In₂BiPO₈ in Immm, #71 was studied in DFT (PBEsol) (remark: doubtful: the cell and its end members may not have kept one structure), where its InBiO₄–InPO₄ mixing energy (Cmmm endmembers as reference) equals 32.87 meV per atom.
Within SCAN+rVV10, Si2Ge3C in Imm2 (+0.75% shear strain between [010] and [100]) is found to have a DOS near E_F (about ±0.2 eV) of 0.026 states/eV per atom, a strain energy per atom of 0.192 meV per atom and a shearing stress of 0.459 GPa.
BeZnS₂ in R3m, #160 (+1.6% isotropic strain within the (0001) plane) was studied in r2SCAN-L, where its volume per atom equals 17.4 Å3/atom.
Zn2GaPN4 in I-4 (+2% biaxial strain in the (001) plane) was studied in HSE06 hybrid DFT, where its a equals 4.568 Å, its lattice parameter c equals 8.280 Å, its mass per unit volume equals 5.525 g/cc, its average distance from each atom to its closest neighbor equals 1.795 Å, its shortest Ga–X distance (X in the first shell) equals 1.937 Å and its distance from Ga to its farthest first-shell neighbor equals 1.937 Å.
Measurements on unstrained AgInO2 (R-3m) find a volume of 14.63 Å³/atom (diffraction). Within optB88-vdW, delafossite AgInO₂ (+1.6% isotropic strain within the (112̄0) plane) is found to have a volume per atom of 15.4 Å3/atom.
Within HSE06 hybrid DFT, LaInCN₂O₂ in P3m1, #156 (same cell size and shape as LaYCN₂O₂) is found to have a theoretical minimum direct band gap of 3.407 eV.
Within r2SCAN meta-GGA, Hg₂Zn₃S₂Te₃ in R3m, #160 (-1% isotropic strain within the (101̄0) plane) is found to have a strain energy per atom of 1.382 meV per atom and a direction-averaged in-plane stress σ_ip (positive for tension) of -0.836 GPa.
Within DFT (PBEsol), Y₃Au₂Ga in P4/mmm, #123 (remark: without LO-TO splitting) is found to have an ω_max(Γ) of 166 cm^-1.
Within BLYP, TaW₂ in Cmme, #67 is found to have a DOS near E_F (about ±0.2 eV) of 0.514 states/eV per atom.
Within OFR2, SrRuGe3 in I4mm is found to have a DOS near E_F (about ±0.2 eV) of 0.553 states/eV per atom.
Within DFT (PBEsol), AuScS₂ in R3̄m, #166 is found to have a formation energy per atom of -1.20 eV per atom.
Within MACE-MPA-0 (machine-learned potential), K₂AcLaSe₄ in P2/m, #10 is found to have a volume per atom of 34.2 Å3/atom.
Within DFT-LDA, GaAl₂BP₄ in P3m1, #156 (+1% isotropic strain within the (0001) plane) is found to have a theoretical VBM–CBM gap of 0.68 eV.
Within r2SCAN meta-GGA, LaYGaSn in Amm2 is found to have a mass per unit volume of 6.148 g/cc, an average distance from each atom to its closest neighbor of 3.001 Å, an a of 4.239 Å, a b-axis lattice constant of 4.609 Å, a lattice parameter c of 11.51 Å and a ⟨d_NN⟩ (Sn site, 2-fold coordination) of 2.800 Å.
In experiments on Ta2O5 (Amm2), the band gap is 4.0 eV (powder, diffuse reflectance). Within BEEF-vdW, Ta₂O₅ in Cmmm, #65 (initial space group P2/m) is found to have a theoretical minimum direct band gap of 2.869 eV.
Within r2SCAN+D3(BJ)-ATM, CaCdH₂O₂F₂ in Pm, #6 (remark: without LO-TO splitting) is found to have an ω_max(Γ) of 3604 cm^-1.